Task: estimate the r2SCAN+rVV10 result for palladium(IV) fluoride (Cmmm).
Answer: calculated band gap 0.32 eV

Task: estimate the DFT (r2SCAN) result for La3Sb2Te4 (P21/m) (no spin).
Answer: calculated band gap 0.00 eV

Task: estimate the DFT-PBE result for Be3Sc5B12 (P-6m2).
Answer: calculated band gap 0.00 eV

Task: estimate the DFT (r2SCAN) result for Mo2BaP2 (I4/mmm).
Answer: calculated band gap 0.00 eV

Q: What does hybrid DFT (HSE06) give for mercury(II) telluride (Cmce)?
A: The calculated band gap is 0.47 eV.
Experimentally, HgTe (F-43m) has a band gap of 0 eV (a semimetal, at an unstated temperature).

Task: estimate the r2SCAN+U result for CoLaKO3 (P4/mmm).
Answer: calculated band gap 0.00 eV

Q: What does DFT (r2SCAN) give for SrAuGa2Si (I4mm)?
A: The calculated band gap is 0.00 eV.

Q: What does r2SCAN+U give for MoGdBa2O6 (C2/m)?
A: The calculated band gap is 0.90 eV.

Q: What does hybrid DFT (HSE06) give for RhTeCl (P6_3/mmc)?
A: The calculated band gap is 1.48 eV.
When RhTeCl (Cm) is measured, the band gap is 0.7 eV (295 K, transmission EELS onset).

Q: What does DFT (r2SCAN) give for dititanium trisulfide (R-3) (non-spin-polarized)?
A: The calculated band gap is 0.00 eV.

Q: What does hybrid DFT (HSE06) give for ZnCd3Te2Se2 (P2_1)?
A: The calculated band gap is 1.65 eV.

Task: estimate the DD-r2SCANH with spin-orbit coupling result for LuLiSi2O6 (C2/c).
Answer: calculated band gap 9.13 eV

Q: What does DFT (r2SCAN) give for Pt2MnLu2 (Immm)?
A: The calculated band gap is 0.00 eV.

Task: estimate the hybrid DFT (HSE06) result for AuCs3Se2 (R-3c).
Answer: calculated band gap 2.77 eV

Task: estimate the r2SCAN+U result for CrAlO4 (Cmcm).
Answer: calculated band gap 0.15 eV

Task: estimate the hybrid DFT (HSE06) result for SrGaSnH (P3m1).
Answer: calculated band gap 0.89 eV

Q: What does DFT-PBE give for Rh2YSi2 (I4/mmm)?
A: The calculated band gap is 0.00 eV.

Q: What does DFT (r2SCAN) give for Au4Lu3Pr2 (P6_3/mcm) (remark: 4f levels left out)?
A: The calculated band gap is 0.00 eV.

Q: What does vdW-DF3-opt2 give for BaKSb (P6_3/mmc)?
A: The calculated band gap is 0.31 eV.

Task: estimate the DFT-PBE result for Li2NiO3 (C2/m).
Answer: calculated band gap 0.96 eV

Q: What does r2SCAN+U give for CrNiAgF6 (F-43m)?
A: The calculated band gap is 3.23 eV.

Q: What does TASK give for cubic double perovskite MgSr2TeO6?
A: The calculated band gap is 4.24 eV.

Task: estimate the hybrid DFT (HSE06) result for CsAgSiCl6 (P-421m).
Answer: calculated band gap 3.87 eV

Q: What does hybrid DFT (HSE06) give for NbTaLu2O8 (P2)?
A: The calculated band gap is 5.16 eV.

Q: What does hybrid DFT (HSE06) give for potassium orthophosphate (I-42m)?
A: The calculated band gap is 5.38 eV.

Q: What does hybrid DFT (HSE06) give for a-type potassium trifluorocuprate(II)?
A: The calculated band gap is 4.57 eV.

Q: What does hybrid DFT (HSE06) give for RbTbZn2S4 (P-3m1) (remark: 4f levels left out)?
A: The calculated band gap is 2.89 eV.

Task: estimate the DFT-PBE result for alpha-gallium(III) phosphate.
Answer: calculated band gap 4.42 eV
Experimentally, it has a band gap of 7.1 eV.

Task: estimate the hybrid DFT (HSE06) result for Cs2TeF6 (Fm-3m).
Answer: calculated band gap 5.44 eV

Task: estimate the hybrid DFT (HSE06) result for Co2Sr2O5 (Pmc2_1).
Answer: calculated band gap 2.69 eV

Q: What does r2SCAN+rVV10 give for Cs4CaCdSe4 (Pban)?
A: The calculated band gap is 2.60 eV.

Q: What does DFT-PBE give for sp-beryllium phosphorus nitride?
A: The calculated band gap is 3.53 eV.